Computed values

crystal  space group  case  method  result  lab value
MnNi3S4  P-43m, cubic  -1.5% biaxial strain parallel to (110)  PBEsol  frequency of the lowest Γ-point optical mode (negative values denote imaginary frequencies) 118.2 1/cm  -
GaScTa  P4/nmm, tetragonal  -  r2SCAN  near-Fermi-level density of states (DOS, window half-width ≈ 0.4 eV) 0.582 states/eV per atom  -
N3Nb2Ti  P6_3/mmc, hexagonal  -  vdW-DF3-opt2  near-Fermi-level density of states (DOS, window half-width ≈ 0.4 eV) 0.364 states/eV per atom  -
Ba2In3Si  Amm2, orthorhombic  -  PET-OMat-S (machine-learned potential)  V/N 34.1 Å³/atom  -
AsAu3Te4  I-42m, tetragonal  +0.75% biaxial strain parallel to (001)  r2SCAN  computed energy gap 0.00 eV  -
Ag4TeSe5  I4/m  -  PBEsol  frequency of the lowest Γ-point optical mode (negative values denote imaginary frequencies) 53.59 1/cm  -
A-type lanthana  -  +3.6% [1-100]/[0001] shear strain  sX-LDA  computed lowest direct bandgap 5.100 eV  La2O3 (C-form, Ia-3): optical gap = 5.6 eV (film, onset of strong absorption, UV absorption edge)
β-yttrium pyrosilicate  C2/m, monoclinic  -  r2SCAN  V/N 13.0 Å³/atom  volume = 12.91 Å³/atom (100 K, diffraction)